Calculated properties

KO12P4Y (space group C2/c) by r²SCAN -> volume per atom 13.0 Å³/atom [experimental value: volume = 12.97 Å³/atom (293 K, diffraction)]
RbLuZnS3 (space group Cmcm) by r2SCAN+rVV10 -> volume per atom 24.3 Å³/atom
Ba4GaN3O (space group Pbca) by r²SCAN -> volume per atom 21.3 Å³/atom [experimental value: volume = 22.03 Å³/atom (293 K, diffraction)]
Mo2TiV2 (space group Cmcm) by r²SCAN -> volume per atom 14.7 Å³/atom
Y4IrPd3 (space group Pmm2) by r²SCAN -> volume per atom 22.0 Å³/atom
Sc3CoRu2 (space group P4/mmm) by r²SCAN -> volume per atom 16.1 Å³/atom
Fe2MnRu (space group I4/mmm) by r²SCAN -> volume per atom 12.8 Å³/atom
HfNa2SSe2 (space group C2/m) by r²SCAN -> volume per atom 22.6 Å³/atom
NbCuGa (space group Amm2) by r²SCAN -> volume per atom 14.4 Å³/atom
ZrV2Mo (space group Immm) by r²SCAN -> volume per atom 16.7 Å³/atom
Pd6Au5Ge (space group Immm) by r²SCAN -> volume per atom 16.0 Å³/atom
AlCoDy3S7 (space group P63) by r²SCAN -> volume per atom 20.3 Å³/atom
Br6GaLiPa (space group P-31c) by r2SCAN+rVV10 -> volume per atom 31.8 Å³/atom
As2CsCu2Rb3 (space group Pm) by r2SCAN+rVV10 -> volume per atom 31.1 Å³/atom
Cl2Eu7F12 (space group P-6) by r²SCAN -> volume per atom 16.0 Å³/atom
C13H18N2O7 (space group P1) by r2SCAN+rVV10 -> volume per atom 8.6 Å³/atom [experimental value: volume = 9.02 Å³/atom (diffraction)]